Calculated properties

Al1 Ga1 Mo6 [Pm-3, #200] was studied in PET-OMat-S (machine-learned potential), where its frequency of the lowest Γ-point optical mode (negative values denote imaginary frequencies) equals 135.4 cm^-1.
LiAgF2 [R-3m] (-2% uniaxial strain along [1-100]) was studied in PBE, where its static εr equals 8.6.
Cs1 Li1 Nb2 S6 [R32, #155] was studied in PBE0@PBE (remark: doubtful: the gap is so narrow that the bands may be crossed or inverted), where its calculated electronic band gap equals 0.03 eV.
Within PBEsol, β′-Ni2TiAl is found to have a cell volume per atom of 12.4 Å³ per atom.
Mn2 Sb2 Te5 [P-3m1, #164] (spins alternating (10-11) planes) was studied in LDA, where its magnetic moment per atom equals 0.00 μ_B/atom.
In2GaAlO6 [Cm] (+3% biaxial strain in the (001) plane, other dimensions held) was studied in PBE, where its energy relative to the unstrained structure equals 17.41 meV per atom and its average in-plane normal stress (+ tensile, − compressive) equals 7.421 GPa.
Cd4HgS5 [P3m1] (-1.6% uniaxial strain along [0001]) was studied in PBEsol, where its a-axis length equals 4.160 Å, its lattice parameter c equals 33.12 Å, its volumetric mass density equals 5.422 g/cm³, its ⟨dNN⟩ equals 2.525 Å, its smallest first-neighbour distance of mercury equals 2.537 Å and its first-shell Hg bond distance (max.) equals 2.546 Å. In the lab, unstrained Cd4HgS5 (phase not stated) shows a density of 5.492 g/cm³ (orthorhombic, calculated from X-ray cell).
Within AM05, Cd6S4SeTe [P3m1] is found to have a cell volume per atom of 27.1 Å³ per atom.
Au2 Mg1 P1 [Pnma, #62] (on the lattice of MgNi2P) was studied in PBEsol, where its average DOS within approximately ±0.4 eV of the Fermi level equals 0.280 states/eV per atom.
Within PBE, Al1 As1 Ga1 Sb1 [P3m1, #156] (+1.6% biaxial strain in the (0001) plane, other dimensions held) is found to have an energy relative to the unstrained structure of 5.516 meV per atom and an average in-plane normal stress (+ tensile, − compressive) of 2.059 GPa.
C1 Ge1 Pb1 Sn1 [Pmm2, #25] was studied in PET-OMat-S (machine-learned potential) (remark: without LO-TO splitting), where its ω_max(Γ) equals 498 cm^-1.
Within PBE+D3(BJ), zinc silicon nitride [P3m1, #156] is found to have a cell volume per atom of 10.5 Å³ per atom.
Fe2CO [R-3m] was studied in LDA, where its calculated electronic band gap equals 0.00 eV.
SrAs2V2O8 [R-3] was studied in r²SCAN, where its maximum local spin moment equals 2.480 Bohr magnetons.
Hf1 Li2 O6 W1 [R3, #146] (-4.5% uniaxial strain along [0001]) was studied in PBE, where its energy relative to the unstrained structure equals 14.30 meV per atom and its axial stress under uniaxial loading (tensile positive) equals -8.947 GPa.
Pb4 S2 Sn1 Te3 [C2/m, #12] (-1% biaxial strain in the (001) plane) was studied in PET-OMat-S (machine-learned potential), where its energy relative to the unstrained structure equals 1.652 meV per atom and its average in-plane normal stress (+ tensile, − compressive) equals -0.836 GPa.
Within Tersoff (force field), carbon [Fd-3m, #227] (at 1.5 GPa) is found to have a cell volume per atom of 5.6 Å³ per atom. Experiment gives C (Fd-3m) at ambient pressure a volume of 5.67 Å³/atom (323 K, diffraction).
B2 N1 P1 [P-6m2, #187] was studied in PET-OMAD-S (machine-learned potential) (remark: doubtful: it includes the strain energy of another functional's geometry), where its enthalpy of formation equals 0.15 eV per atom.
Mo1 N1 Ti1 [I-4m2, #119] was studied in PBE, where its average DOS within approximately ±0.2 eV of the Fermi level equals 0.520 states/eV per atom.
CrAu4 [I4/m] was studied in r²SCAN, where its magnetic moment per atom equals 0.82 μ_B/atom.
Within PBEsol, Ca1 O6 Pb1 Ti2 [P4/mmm, #123] (at 1.5 GPa) is found to have an a-axis length of 3.868 Å, a lattice parameter c of 7.747 Å, a volumetric mass density of 6.288 g/cm³, a ⟨dNN⟩ of 2.082 Å, a smallest first-neighbour distance of titanium of 1.898 Å and a first-shell Ti bond distance (max.) of 1.976 Å.
Within PET-OMAD-S (machine-learned potential), ScGaN2 [C2] is found to have an enthalpy of formation of -1.09 eV per atom.
bismuth oxytelluride [I4/mmm, #139] (on the lattice of Bi2O2Se) was studied in PBE (remark: without LO-TO splitting), where its ω_max(Γ) equals 432 cm^-1.
An ultrathin sheet of Nb1 S2 Te2 Zr1 was studied in r²SCAN, where its a-axis length equals 3.642 Å, its lattice parameter b equals 6.383 Å, its ⟨dNN⟩ equals 2.615 Å, its thickness d from the bottommost to the topmost atom equals 3.822 Å, its smallest first-neighbour distance of zirconium equals 2.557 Å and its first-shell Zr bond distance (max.) equals 2.557 Å.